First-principles data

[rigid-ion Morse (force field)] orthorhombic Zr2CaSrO6 (Cmmm) (remark: without LO-TO splitting): highest zone-center phonon frequency = 880 cm⁻¹
[EAM (force field)] Pt7Au (Fm-3m) (remark: without LO-TO splitting): highest zone-center phonon frequency = 159 cm⁻¹
[rigid-ion Morse (force field)] orthorhombic ordered Ge0.5Si0.5O2 (Cmmm), uniaxially strained by +3% along [010] (remark: without LO-TO splitting): highest zone-center phonon frequency = 980 cm⁻¹
[PBE] orthorhombic AgMo (Cmmm), uniaxially strained by +2% along [001] (remark: without LO-TO splitting): highest zone-center phonon frequency = 189 cm⁻¹
[GFN1-xTB (tight binding)] hcp iridium (P6_3/mmc), biaxially strained by +2% in the (0001) plane, cell otherwise fixed (remark: without LO-TO splitting): highest zone-center phonon frequency = 91 cm⁻¹
[PET-OMAD-S (machine-learned potential)] wurtzite CdO (P63mc) (remark: without LO-TO splitting): highest zone-center phonon frequency = 419 cm⁻¹ [lab value: CdO (rocksalt, Fm-3m): highest zone-centre phonon = 262 cm⁻¹ (infrared measurements)]
[MACE-MPA-0+D3(BJ) (machine-learned potential)] 1T-tin diselenide, sheared by +1.5% between the [1-100] and [11-20] axes (remark: without LO-TO splitting): highest zone-center phonon frequency = 213 cm⁻¹
[PET-OMAD-S (machine-learned potential)] Na4AgTl3 (P-4m2) (remark: without LO-TO splitting): highest zone-center phonon frequency = 187 cm⁻¹
[LDA] InGaN2 (P-4m2), +0.5% biaxial strain in the (001) plane (remark: without LO-TO splitting): highest zone-center phonon frequency = 621 cm⁻¹
[MACE-MPA-0 (machine-learned potential)] orthorhombic PZT 50/50 (Pmm2), ε_biax = +1% in the (001) plane (remark: without LO-TO splitting): highest zone-center phonon frequency = 724 cm⁻¹
[EAM (force field)] trigonal Al7Ag3Co4 (P3m1) (remark: doubtful: it relaxed to a cell whose proportions differ from the given one's by over 8%; without LO-TO splitting): highest zone-center phonon frequency = 306 cm⁻¹
[PET-OMAD-S (machine-learned potential)] tetragonal perovskite barium titanate (remark: without LO-TO splitting): highest zone-center phonon frequency = 519 cm⁻¹ [lab value: highest zone-centre phonon = 515 cm⁻¹ (single crystal, Raman)]
[CHGNet 0.3.0+D3(BJ) (machine-learned potential)] C (Fd-3m) (remark: without LO-TO splitting): highest zone-center phonon frequency = 1030 cm⁻¹ [lab value: highest zone-centre phonon = 1331 cm⁻¹ (diamond, Raman)]
[EAM (force field)] hexagonal Co6TaW (P-6m2) (remark: without LO-TO splitting): highest zone-center phonon frequency = 299 cm⁻¹
[PBEsol] tetragonal titanium orthosilicate (I4_1md) (remark: without LO-TO splitting): highest zone-center phonon frequency = 872 cm⁻¹
[PBE] hexagonal Ni6CSn2 (P-62m) (remark: without LO-TO splitting): highest zone-center phonon frequency = 373 cm⁻¹
[PET-OMAD-S (machine-learned potential)] trigonal TiHfCN (P3m1) (remark: without LO-TO splitting): highest zone-center phonon frequency = 727 cm⁻¹
[MACE-MPA-0 (machine-learned potential)] TiMoPt3Co3 (P-4m2) (remark: without LO-TO splitting): highest zone-center phonon frequency = 248 cm⁻¹
[PET-MAD-S 1.6 (machine-learned potential)] Hf2Mo2C3 (R3m) (remark: without LO-TO splitting): highest zone-center phonon frequency = 666 cm⁻¹
[GFN1-xTB (tight binding)] cubic titanium disulfide (remark: without LO-TO splitting): highest zone-center phonon frequency = 334 cm⁻¹
[SevenNet-l3i5 (machine-learned potential)] cubic AgBa2Sb (Fm-3m), ε_biax = +3% in the (001) plane (remark: without LO-TO splitting): highest zone-center phonon frequency = 73 cm⁻¹
[LDA] trigonal lithium indium diselenide (P3m1) (remark: without LO-TO splitting): highest zone-center phonon frequency = 417 cm⁻¹
[PBE+D3(BJ)] rhombohedral GaInSSe (R3m), ε_biax = -1.6% in the (0001) plane (remark: without LO-TO splitting): highest zone-center phonon frequency = 302 cm⁻¹
[PBE] trigonal ordered Cd0.5Zn0.5O (P3m1) (remark: without LO-TO splitting): highest zone-center phonon frequency = 509 cm⁻¹